{"compound": "Si5C3", "space_group": "Amm2", "system": "at 16 GPa", "method": "AM05", "density of states N(E) averaged over approximately E_F ± 0.2 eV [states/eV per atom]": 0.272}
{"compound": "Ba4SnP", "space_group": "P4/mmm", "method": "DFT-LDA", "density of states N(E) averaged over approximately E_F ± 0.2 eV [states/eV per atom]": 0.733}
{"compound": "YCu5Te", "space_group": "P4/mmm", "method": "vdW-DF3-opt2", "density of states N(E) averaged over approximately E_F ± 0.2 eV [states/eV per atom]": 0.461}
{"compound": "IrRhZnGa", "space_group": "F-43m", "method": "r²SCAN-L", "density of states N(E) averaged over approximately E_F ± 0.2 eV [states/eV per atom]": 0.259, "mean Fermi velocity ⟨v_F⟩ [10⁵ m/s]": 8.705}
{"compound": "MgMoPt6", "space_group": "P4/mmm", "method": "SOGGA", "density of states N(E) averaged over approximately E_F ± 0.2 eV [states/eV per atom]": 0.651}
{"compound": "Sc4ZrN4", "space_group": "I4/m", "method": "WC", "density of states N(E) averaged over approximately E_F ± 0.2 eV [states/eV per atom]": 0.321}
{"compound": "TaSe2", "space_group": "P6_3/mmc", "method": "GGA-PBEsol", "density of states N(E) averaged over approximately E_F ± 0.2 eV [states/eV per atom]": 0.519, "polarization-averaged intraband plasma energy [eV]": 4.176, "Drude ħω_p (ab-plane component) [eV]": 4.865, "c-axis Drude plasma frequency [eV]": 2.229, "ρ_0λ averaged over transport directions [10⁻¹⁶ Ω m²]": 16.10, "(ρλ)_ab [10⁻¹⁶ Ω m²]": 12.36, "measured": "plasma energy 0.746 eV (along c, from the spectral weight below 2,000 cm⁻¹, by infrared reflectivity, on a single crystal), plasma energy 0.746 eV (single crystal, along c, polarised reflectivity)"}
{"compound": "ScAl2Si", "space_group": "Cmcm", "method": "GGA-PBEsol", "density of states N(E) averaged over approximately E_F ± 0.2 eV [states/eV per atom]": 0.499, "arithmetic mean of the Voigt and Reuss shear moduli [GPa]": 54.20, "VRH Young's modulus [GPa]": 136.7, "VRH Poisson's ratio": 0.261, "polycrystalline longitudinal elastic wave velocity v_l [km s⁻¹]": 7.301, "transverse acoustic velocity v_T in polycrystalline form [km s⁻¹]": 4.153}
{"compound": "Ru3Si", "space_group": "Fm-3m", "system": "on the lattice of Fe3Si", "method": "GGA-PBEsol", "density of states N(E) averaged over approximately E_F ± 0.2 eV [states/eV per atom]": 1.273, "mean Fermi velocity ⟨v_F⟩ [10⁵ m/s]": 2.771}
{"compound": "Ta3Au", "space_group": "Cmmm", "method": "HSE06 hybrid DFT", "density of states N(E) averaged over approximately E_F ± 0.2 eV [states/eV per atom]": 0.615, "mean Fermi velocity ⟨v_F⟩ [10⁵ m/s]": 5.281}
{"compound": "LuPb", "space_group": "Cmcm", "method": "GGA-PBEsol", "density of states N(E) averaged over approximately E_F ± 0.2 eV [states/eV per atom]": 0.544, "mean Fermi velocity ⟨v_F⟩ [10⁵ m/s]": 5.090}
{"compound": "RuLiO3", "space_group": "Pmmm", "system": "on the lattice of RuAgO3", "method": "HSE06 hybrid DFT", "density of states N(E) averaged over approximately E_F ± 0.2 eV [states/eV per atom]": 0.224}